Calculated properties

cubic Mo$_{4}$GaSe$_{8}$ by DFT (PBE) → volume 21 Å³ per atom; vs measured: volume = 20.28 Å³/atom (300 K, diffraction)
Al$_{4}$NPSb$_{2}$ [No. 160], P = 2 GPa by PET-OMat-S (machine-learned potential) → volume 22 Å³ per atom